Simulation summary

crystal, symmetry, experiment, theory, result
Ta5Ge3, I4/mcm, "a = 6.6, c = 12.01 Å (α, tetragonal)", MS2, lattice parameter a 6.585 angstrom; length of lattice vector c 11.936 angstrom
Y2C electride, R-3m, "a = 3.625, c = 17.964 Å (diffraction)", DFT (r2SCAN), lattice parameter a 3.620 angstrom; length of lattice vector c 18.387 angstrom
Na3Li(SO4)2·6H2O, R3c, "a = 8.44, c = 30.19 Å", DFT (PBE), lattice parameter a 8.544 angstrom; length of lattice vector c 30.696 angstrom
wurtzite MgTe, -, "a = 4.54, c = 7.395 Å", r2SCANh, lattice parameter a 4.575 angstrom; length of lattice vector c 7.425 angstrom
YSAG (Y3Sc2Al3O12), -, a = 12.271 Å (garnet), LAK, lattice parameter a 12.418 angstrom
Zr2Ag, I4/mmm, "a = 3.246, c = 12.004 Å (X-ray powder diffraction)", r2SCAN+rVV10, lattice parameter a 3.246 angstrom; length of lattice vector c 11.984 angstrom
CsHoZnTe3, Cmcm, "a = 4.376, b = 16.721, c = 11.582 Å (153 K, X-ray diffraction, on the paper's own axes)", DFT (PBE), lattice parameter a 4.425 angstrom; cell length b 17.343 angstrom; length of lattice vector c 11.698 angstrom
Ni2TiAl, Fm-3m, a = 5.87 Å (Cu2AlMn type (L21)), revPBE, lattice parameter a 5.934 angstrom